DFT results

monoclinic iron(III) oxide (#12) by r2SCAN+U -> largest local moment 3.91 μ_B, net magnetization 0.00 T, energy change from FM to the most stable non-FM ordering -255 meV per magnetic atom; vs experiment: Fe2O3 (R-3c): ordered moment = 4.22 μB (for Fe); Fe2O3 (γ, Fd-3m): saturation magnetisation = 0.5 T (powder, single-domain recording particles)
ScNb3O6 (R-3) by r²SCAN -> largest local moment 0.10 μ_B, net magnetization 0.00 T, energy change from FM to the most stable non-FM ordering -9 meV per magnetic atom
CsRbNi9In11 (R3m) by r2SCAN+rVV10 (remark: the magnetic order is undecided) -> largest local moment 0.18 μ_B, net magnetization 0.02 T, abs(P(EF)) 2 %, energy change from FM to the most stable non-FM ordering 0.0 meV per magnetic atom
tetragonal lanthanum cobalt nitride LaCoN2 (#129) by r²SCAN -> largest local moment 1.85 μ_B, net magnetization 0.00 T, abs(P(EF)) 0.00 %, energy change from FM to the most stable non-FM ordering -70 meV per magnetic atom
trigonal Zr2PO2 (#164) by r²SCAN -> largest local moment 0.13 μ_B, net magnetization 0.00 T, abs(P(EF)) 0.00 %, energy change from FM to the most stable non-FM ordering -7 meV per magnetic atom
hexagonal Y-Ni-Ru compound Y4Ni17Ru3 (#189) by r²SCAN (remark: the magnetic order is undecided) -> largest local moment 0.26 μ_B, net magnetization 0.11 T, abs(P(EF)) 8 %, energy change from FM to the most stable non-FM ordering -1 meV per magnetic atom
FeMo2O4 (I41/amd) by r2SCAN+U (remark: the magnetic order is undecided) -> largest local moment 3.37 μ_B, net magnetization 0.00 T
triclinic SnGdI8O23F (#1) by r2SCAN+rVV10 (remark: the magnetic order is undecided) -> largest local moment 6.83 μ_B, net magnetization 0.15 T, energy change from FM to the most stable non-FM ordering 0.0 meV per magnetic atom
Lu2Os2O7 (Fd-3m) by r²SCAN (remark: the magnetic order is undecided) -> largest local moment 0.99 μ_B, net magnetization 0.00 T
monoclinic barium niobium oxide Ba5Nb5O14 (#10) by r²SCAN (remark: the magnetic order is undecided) -> largest local moment 0.07 μ_B, net magnetization 0.01 T, abs(P(EF)) 2 %, energy change from FM to the most stable non-FM ordering 1 meV per magnetic atom
rhombohedral aluminum neptunium oxide AlNp6O12 (#148) by r²SCAN -> largest local moment 2.95 μ_B, net magnetization 0.91 T, abs(P(EF)) 100 %, energy change from FM to the most stable non-FM ordering 20 meV per magnetic atom
triclinic scandium molybdenum technetium oxide Sc17Mo3TcO36 (#1) by r²SCAN (remark: the magnetic order is undecided) -> largest local moment 1.64 μ_B, net magnetization 0.04 T, energy change from FM to the most stable non-FM ordering 0.0 meV per magnetic atom